Simulation summary

ordered ZnS₀.₂₅Se₀.₅Te₀.₂₅ in P3m1, no. 156
functional: GGA-PBE
calculated band-gap energy: 0.38 eV

Sc₂InN₃ in P3̄m1, no. 164
functional: HSE
calculated band-gap energy: 2.16 eV

Pt₃Zn₃Sn₂ in Pmm2, no. 25, uniaxially strained by -1% along [100]
functional: GGA-PBEsol
calculated band-gap energy: 0.00 eV

NaCl-type barium monotelluride, uniaxially strained by +2.4% along [001]
functional: HSE
calculated band-gap energy: 1.99 eV

ordered Ga₀.₅Al₀.₅As in Cm, no. 8, uniaxially strained by -1.6% along [100]
functional: PW91
calculated band-gap energy: 1.08 eV

CdTe (cadmium(II) telluride) in P3m1, no. 156
functional: r2SCAN+rVV10
calculated band-gap energy: 0.86 eV
experiment: CdTe (phase not stated): band gap = 1.44 eV (300 K, direct; zincblende and wurtzite not distinguished)

Pb₂SeSO₆ in Pm, no. 6, -1% (010) biaxial strain
functional: GGA-PBEsol
calculated band-gap energy: 2.93 eV

Cd₃S₂Se in P3m1, no. 156, +0.75% (0001) biaxial strain
functional: PBE0@PBE
calculated band-gap energy: 2.20 eV

InGaO₃ in R3c, no. 161, (101̄0) in-plane biaxial strain of +2%, no out-of-plane cell relaxation
functional: HSE06@PBE
calculated band-gap energy: 2.97 eV
experiment: unstrained InGaO3 (β-Ga2O3 type, C2/m): band gap = 3.3 eV (approximate)

ordered GaTe₀.₅Se₀.₅ in P6̄m2, no. 187
functional: PBE+D3(BJ)
remark: doubtful: the gap is so narrow that the bands may be crossed or inverted
calculated band-gap energy: 0.12 eV
experiment: GaTe0.5Se0.5 (alloy, monoclinic, C2/m): band gap = 1.8 eV (nanostructure, photoluminescence)

TiSi₃O₈ in C2/m, no. 12
functional: GGA-PBE
calculated band-gap energy: 1.77 eV

InBN₂ in P6̄m2, no. 187
functional: LDA (VWN)
calculated band-gap energy: 0.00 eV

ordered PbS₀.₅Se₀.₂₅Te₀.₂₅ in P2/m, no. 10, -1.5% (001) biaxial strain
functional: rVV10
remark: doubtful: the gap is so narrow that the bands may be crossed or inverted
calculated band-gap energy: 0.05 eV

rutile germanium(IV) oxide in P4₂/mnm, no. 136, under +2.25% shear between [100] and [001]
functional: mBJ
calculated band-gap energy: 3.08 eV
experiment: unstrained GeO2 (rutile, P42/mnm): band gap = 4.68 eV

h-boron nitride in P6₃/mmc, no. 194
functional: HSE
calculated band-gap energy: 4.83 eV
experiment: band gap = 6.4 eV (hexagonal, approximate)

SnGe4Se2Te3 in Cm
functional: PW91
remark: doubtful: the gap is so narrow that the bands may be crossed or inverted
calculated band-gap energy: 0.09 eV

GeSi₂O₆ in C2, no. 5
functional: GGA-PBE
calculated band-gap energy: 4.56 eV

Pb3SrNb2O9 in P-3m1, on the lattice of Ba3SrNb2O9
functional: BLYP
calculated band-gap energy: 2.43 eV

α-caesium tin iodide
functional: PBE0
calculated band-gap energy: 1.38 eV

BaPbSn2O6 in P4/mmm
functional: GGA-PBE
calculated band-gap energy: 0.70 eV

BaGa₂H₂ in P3̄m1, no. 164, +3% strain along [0001], no Poisson relaxation
functional: vdW-DF-cx
calculated band-gap energy: 0.00 eV

ordered HfS₀.₅SeTe₀.₅ in P3m1, no. 156, under +3.38% shear between [112̄0] and [0001]
functional: r2SCAN+rVV10
calculated band-gap energy: 0.00 eV

LuIn₃O₆ in Cm, no. 8
functional: GGA-PBE
calculated band-gap energy: 1.47 eV

B31 nickel monosilicide, under +1.5% shear between [010] and [100]
functional: optB88-vdW
calculated band-gap energy: 0.00 eV
experiment: unstrained NiSi (Pnma): band gap = 0 eV (a metal, no gap)